DFT results

At the r²SCAN+SOC level, the (11-20) surface of theta-TaN (P-6m2) (10.3 Å film) (remark: doubtful: it includes the strain energy of another functional's geometry) shows an E$_{surf}$ of 3.46 J/m².

At the DFT (PBEsol) level, a (311)-oriented slab of gold (Au) (roughly 12 Å in thickness, outermost Au sites occupied by Fe) shows a workfunction of 4.44 eV.

At the DFT (PBEsol) level, a (10$\bar{1}$0)-oriented slab of AuCdSn$_{2}$ (about 12 Å thick, orientation given in the ordered crystal's axes, with silicon in place of the outermost tin) (remark: doubtful) shows an average DOS within approximately ±0.2 eV of the Fermi level of 0.401 states/eV per atom.

At the DFT (PBEsol) level, the (11-20) surface of InGaSb2 (P3m1) (8.9 Å film) shows an ionization potential (IP) of 4.79 eV.

At the HSE06@PBE level, a two-dimensional crystal of germanium carbide (GeC) (P6$_{3}$/mmc) (2 layers thick) shows a calculated E$_{g}$^dir of 1.819 eV.

At the MACE-MPA-0 (machine-learned potential) level, HfZrNbN$_{3}$ (P2$_{1}$/m) shows a V/N of 11.7 Å^3/atom.

At the DFT (PBEsol) level, Ga substituting for Sn in MnSnO3 (R3c) (1 in 8) shows a unit-cell edge length a of 5.317 Å, a length of lattice vector c of 14.03 Å, a mean distance between the dopant and its 6 nearest neighbours of 2.049 Å and a volume change per atom of -2.050 %.

At the PBE+D3(BJ) level, TiSnS$_{2}$Se$_{2}$ (P2/m) shows a V/N of 21.8 Å^3/atom.

At the DFT (PBE) level, Ag substituting for Ni (site 2 of 2) in CoNi4Si10 (Immm) (1 in 8) shows a ΔE$_{sub}$ of 3.36 eV.

At the DFT (PBE) level, Al substituting for Zn (AlZn) (site 2 of 8) in ordered ZnS$_{0.875}$Se$_{0.125}$ (Pm) (12.5% Al doping) shows a calculated widest band gap in the vicinity of the Fermi level of 1.650 eV and a calculated energy gap between occupied and unoccupied states of 0.000 eV.

According to DFT (PBE), a neutral missing Al atom (VAl) in Ga$_{2}$AlPAs$_{2}$ (I$\bar{4}$m2) (30-atom supercell, +2% in-plane biaxial strain, (001)-oriented in the ordered crystal's frame) (remark: doubtful: the moment doesn't fit the electron count, so bands are partly filled on this k-mesh) has a total magnetic moment per cell of 0.699 μ_B and a largest on-site spin moment of 0.051 μ_B.

According to rev-vdW-DF2, a neutral missing Ga atom (VGa) in strontium digallide (SrGa$_{2}$) (P6/mmm) (24-atom supercell) has an average DOS within approximately ±0.4 eV of the Fermi level of 0.468 states/eV per atom.

According to DFT (PBE), the RuRh (001) surface (C2/m) (18.5 Å thick) has a mean nearest-neighbor separation of 2.647 Å, a slab thickness d between the centres of the outermost atoms of 17.13 Å and a shortest interatomic contact of 2.587 Å.

At the WC level, bcc iron shows an average DOS within approximately ±0.2 eV of the Fermi level of 0.950 states/eV per atom, a mean Fermi speed of 4.235 10⁵ m/s, a spin polarization near E$_{F}$ of 42.72 % and a largest on-site spin moment of 2.089 μ_B. In the lab, it shows an ordered moment of 2.2 μB (for Fe, neutron scattering).

According to DFT (LDA), CoCuSi$_{2}$ (Pmn2$_{1}$) has an average DOS within approximately ±0.2 eV of the Fermi level of 0.395 states/eV per atom.

According to DFT (LDA), the MgTaN$_{2}$ (110) surface (P4/mmm) (10.9 Å thick) (remark: doubtful) has a workfunction of 3.07 eV.

At the PBE0@PBE level, the CaCdF$_{4}$ (101) surface (P4/mmm) (12.7 Å thick) shows a calculated E$_{g}$^dir of 7.097 eV.

According to HSE06@PBE, a neutral Se interstitial in Sn2SSe3 (Pm) (24-atom cell) has a calculated widest band gap in the vicinity of the Fermi level of 0.968 eV and a calculated energy gap between occupied and unoccupied states of 0.968 eV.

According to DFT (PBEsol), ordered Mo$_{0.5}$W$_{0.5}$SiO$_{4}$ (Immm) has an average DOS within approximately ±0.4 eV of the Fermi level of 0.271 states/eV per atom, a spin polarization near E$_{F}$ of 5.31 %, a largest on-site spin moment of 0.476 μ_B and an energy of mixing ΔE$_{mix}$ (reference states: MoSiO$_{4}$ and WSiO$_{4}$, both in space group Cmmm) of -8.397 meV per atom.

According to PET-OMat-S (machine-learned potential), a neutral missing Si atom (VSi) (site 4 of 6) in ordered Si$_{0.5}$Ge$_{0.5}$ (P1) (24-atom simulation cell, Ge-rich chemical potentials) has an E$_{f}$ of 2.63 eV.

At the DFT (LDA) level, the (110) surface of NiCuAl (F-43m) (5.9 Å film) shows a calculated bandgap energy of 0.00 eV.

At the DFT (PBEsol) level, a two-dimensional crystal of VSnSe$_{4}$ shows a workfunction of 5.42 eV.

According to DFT (PBEsol), the Li$_{2}$NbBiO$_{6}$ (11$\bar{2}$0) surface (R$\bar{3}$) (7.8 Å thick) has a calculated E$_{g}$^dir of 1.012 eV.

At the MACE-MPA-0+D3(BJ) (machine-learned potential) level, ordered Sr$_{0.5}$Ca$_{0.5}$TiO$_{3}$ (Fm$\bar{3}$m) (remark: doubtful: the cell and its end members may not have kept one structure) shows an energy of mixing ΔE$_{mix}$ (reference states: SrTiO$_{3}$ and CaTiO$_{3}$, both in space group Pm$\bar{3}$m) of 1.370 meV per atom.

According to DFT (PBEsol), the (10-10) surface of Li2SnF6 (P-31m) (17.5 Å film) has an ionization potential (IP) of 8.81 eV.

According to SevenNet-0 (machine-learned potential), a neutral missing P atom (VP) in LaZnPO (Pmmn) ((100) biaxial strain ε = +0.5% (indexed on the ordered crystal's axes), 32 atoms per cell, elemental reference states) has an E$_{f}$ of 2.00 eV.

According to DFT (r2SCAN), Al$_{2}$In$_{2}$Sb$_{3}$N (Cmm2) has a formation energy per atom of -0.13 eV per atom.

According to DFT (PBE), ordered CdSe$_{0.25}$Te$_{0.75}$ (Cm) has a V/N of 34.6 Å^3/atom.

At the PET-MAD-S 1.6 (machine-learned potential) level, Li$_{2}$RhPtGa$_{4}$ (R$\bar{3}$m) shows a V/N of 13.9 Å^3/atom.

According to vdW-DF-cx, the ordered Ta$_{0.5}$Nb$_{0.5}$As$_{0.5}$P$_{0.5}$ (010) surface (Imm2) (5.1 Å thick) has a workfunction of 4.58 eV.

At the DFT (PBEsol) level, the ordered In$_{0.4}$Ga$_{0.6}$As (100) surface (C2) (4.6 Å thick) shows a workfunction of 4.88 eV.

According to PBE+D3(BJ), a neutral missing Si atom (VSi) (site 1 of 2) in Si$_{4}$C$_{3}$Ge (P6$_{3}$mc) (32-atom supercell) (remark: doubtful: the moment doesn't fit the electron count, so bands are partly filled on this k-mesh) has a total magnetic moment per cell of 0.880 μ_B and a largest on-site spin moment of 0.474 μ_B.